Computed values

crystal; symmetry; case; experiment; method; remark; result
TiSi₂; C2/c; Ge-on-Si substitution (12-fold site), 1 in 20; -; DFT (LDA); -; DOS within ~0.4 eV of EF 0.289 states/eV per atom
LiBa₃N; P6₃/mmc; neutral Li-site vacancy, 30-atom cell; -; DFT (r2SCAN); -; DOS within ~0.4 eV of EF 0.756 states/eV per atom
L12 Fe₃Pt; Pm3̄m; -; ordered moment 2.7 μB (for Fe); TPSS; -; "DOS within ~0.4 eV of EF 1.107 states/eV per atom; degree of spin polarisation around EF -44.18 %; largest local magnetic moment (spin contribution) 2.687 μB"
Au3AgCu2Sn2; Pm; -; -; WC; -; DOS within ~0.4 eV of EF 0.271 states/eV per atom
Si₄C₃Ge; Amm2; neutral Ge-site vacancy, 32-atom cell; -; DFT (r2SCAN); -; DOS within ~0.4 eV of EF 0.094 states/eV per atom
Mg2Pb; Fm-3m; Cu substituting for Mg, 1 in 16; -; BLYP; -; DOS within ~0.4 eV of EF 0.156 states/eV per atom
MgAl3; Cmmm; Si substituting for Al (next to 8 Al and 4 Mg), 1 in 24; -; DFT (PBEsol); -; DOS within ~0.4 eV of EF 0.353 states/eV per atom
Nb₂CN; Pm; -; -; r²SCAN+rVV10; -; DOS within ~0.4 eV of EF 0.345 states/eV per atom
SnGeSi; P3m1; Bi-on-Sn substitution (next to 4 Si), 1 in 8; -; DFT (PBEsol); -; DOS within ~0.4 eV of EF 0.204 states/eV per atom
C15 ZrZn2; Fd-3m; -; -; DFT (PBEsol); doubtful; DOS within ~0.4 eV of EF 0.945 states/eV per atom
R8 Ge; -; In substitutional (site 2 of 2), 1 in 32; -; GFN1-xTB (tight binding); -; DOS within ~0.4 eV of EF 0.174 states/eV per atom
MgCu2-type BaPd₂; -; neutral interstitial O, 24-atom cell; -; DFT (r2SCAN); -; DOS within ~0.4 eV of EF 0.303 states/eV per atom